infinite-layer CaCuO2, palladium replacing copper (Pd_Cu), on 1 of 8 sublattice sites / hybrid DFT (HSE06) / density of states N(E) averaged over approximately EF ± 0.4 eV: 0.143 states/eV per atom
L11 PtCu, iron replacing copper (Fe_Cu), on 1 of 16 sublattice sites / DFT (r2SCAN) / density of states N(E) averaged over approximately EF ± 0.4 eV: 0.516 states/eV per atom / near-EF spin polarization: -12.68 % / total spin magnetic moment of the cell: 4.015 Bohr magnetons / maximum local spin moment: 3.448 Bohr magnetons
La3IrIn3Sn2 [P31m] / DFT (r2SCAN) / cell parameter a: 7.778 Å / c lattice constant: 4.607 Å
BaSr2RhO5(010) slab [Immm, No. 71], 5.9 Å thick film / r2SCAN+D3(BJ)-ATM / electron work function: 3.46 eV
Ga7As2Sb5 [Cm, No. 8], germanium replacing antimony (Ge_Sb) (site 5 of 5), on 1 of 15 sublattice sites / GAM (remark: doubtful: it includes the strain energy of another functional's geometry) / substitution energy E_sub: 0.73 eV
TiNiAl2 [P4/mmm], neutral Ti-on-Ni antisite, 32-atom cell / vdW-DF2 / density of states N(E) averaged over approximately EF ± 0.4 eV: 0.641 states/eV per atom
ZrGe3 [Cmcm], (001) surface, 7.6 Å film / DFT (PBEsol) / surface energy γ: 1.15 J/m^2
MgAu5Bi [P4/mmm, No. 123], lithium replacing gold (Li_Au) (12-fold site), on 1 of 20 sublattice sites / DFT (r2SCAN) / cell parameter a: 4.065 Å / c lattice constant: 8.553 Å / doped-site bond distance d_avg, averaged over the 12 nearest neighbours: 2.838 Å / volumetric strain based on volume per atom: -0.517 %
K2TiRuO6 [Fm-3m, No. 225], neutral ruthenium antisite on the titanium site (Ru_Ti), 40-site supercell / r2SCAN+rVV10 / density of states N(E) averaged over approximately EF ± 0.4 eV: 0.478 states/eV per atom
YIrGa(001) slab [Pnma, No. 62], 3.8 Å thick film / DFT (r2SCAN) / calculated band gap: 0.00 eV
NaH [Fm-3m] / DFT (PBEsol) / mean atomic volume: 13.8 Å3/atom [observed: volume = 14.53 Å³/atom (diffraction)]
TiTe [Pnma, No. 62] / PET-MAD-S 1.6 (machine-learned potential) / E_form: -0.76 eV/atom